Simulation summary

| Compound | Symmetry | Case | Functional | Result | lab value |
|---|---|---|---|---|---|
| BaHfN2 | P4/nmm | Ti substituting for Hf, 1 in 8 | DFT-HSE06 | calculated largest spacing between adjacent energy levels near the Fermi level 2.250 eV; calculated HOMO-LUMO gap 2.250 eV | undoped BaHfN2 (P4/nmm): band gap 2.17 eV (polycrystal, optical absorption edge) |
| SrPd2SiAs | I4mm | neutral As vacancy (VAs), 25-atom supercell | optPBE-vdW | density of electronic states g(E) within roughly 0.4 eV on either side of the Fermi level 0.487 states/eV per atom | - |
| Au7Al3 | P63mc | neutral Al-on-Au antisite (12-fold site), 40-atom cell | SCAN+rVV10 | density of electronic states g(E) within roughly 0.4 eV on either side of the Fermi level 0.284 states/eV per atom | - |
| HfZrS2Se2 | P2_1/m | 2D form, 2 ML | HSE06+D3 | mean NN distance 2.578 Å; thickness between the outermost atoms 9.455 Å; average spacing between adjacent layers 6.271 Å | - |
| CsZnInP2 | C2/m | (110) surface plane, 11.9 Å thick | DFT (LDA) | electron affinity χ 2.7 eV | - |
| Fe3Co3NiPt | C2/m | - | DFT-r2SCAN | density of electronic states g(E) within roughly 0.4 eV on either side of the Fermi level 0.737 states/eV per atom; spin polarisation near the Fermi level -66.60 %; highest spin magnetic moment among all atomic sites 3.109 μB | - |
| Sc4Ir2Si | R-3m | (10-11) surface, 15.4 Å film | DFT-HSE06 | calculated VBM–CBM gap 0.0 eV | - |
| Y2AsSb | P6_3/mmc | (11-20) surface plane, 8.3 Å thick | DFT-PBEsol | density of electronic states g(E) within roughly 0.2 eV on either side of the Fermi level 0.146 states/eV per atom | - |